ordered CdS0.5Se0.5 (I2_12_12_1) | HSE06@PBE | calculated smallest direct gap 1.577 eV
alpha-Zr (P6_3/mmc) | SevenNet-0 (machine-learned potential) | mean atomic volume 23 A^3/atom; vs expt.: volume = 23.28 Å³/atom (diffraction)
CaCu2O4 (I41/a), -4.5% biaxial strain in the (001) plane, other dimensions held | r2SCAN meta-GGA | energy difference ΔE with respect to the unstrained lattice 41.85 meV atom⁻¹ | avg. in-plane stress (+ = tension) -14.43 GPa
BP (P6_3/mmc) | r²SCAN+rVV10 | mean atomic volume 16 A^3/atom; vs expt.: BP (F-43m): volume = 11.77 Å³/atom (diffraction)
hexagonal BN, +1% uniaxial strain along [1-100] | DFT-LDA | mean atomic volume 9 A^3/atom; vs expt.: unstrained BN (P63/mmc): volume = 9.04 Å³/atom (diffraction)
NbW3S7Se (Cm), +2% uniaxial strain along [100] | PBE+D3(BJ) | distance from W to its farthest first-shell neighbor 2.543 angstrom | average strain perpendicular to the loading direction -0.183 %
pyrite-type PtAs2 | PET-OMAD-S (machine-learned potential) | Hill shear modulus 76.95 GPa | VRH Young's modulus 195.7 GPa | C11 274.5 GPa | C12 76.67 GPa | C44 65.00 GPa | Poisson's ratio ν_H in the Hill approximation 0.271
TaNb2VO10 (Pm), -2.4% uniaxial strain along [010] | HSE06 hybrid DFT | calculated bandgap energy 2.9 eV
TiNbSiGe (Pmm2), +2% biaxial strain in the (001) plane | RPBE | near-Fermi-level density of states (DOS, window half-width ≈ 0.2 eV) 0.572 states/eV per atom
GaAlO3 (Cm), -1.5% biaxial strain in the (100) plane | PET-OMat-S+D3(BJ) (machine-learned potential) | mean atomic volume 10 A^3/atom
ordered SrHf0.5Zr0.5O3 (P4/mmm), at 10 GPa | RPBE | calculated bandgap energy 3.6 eV
Co3Ni2Cu (P-3m1) | DFT (PBE) | net magnetization 1.0 Bohr magnetons per atom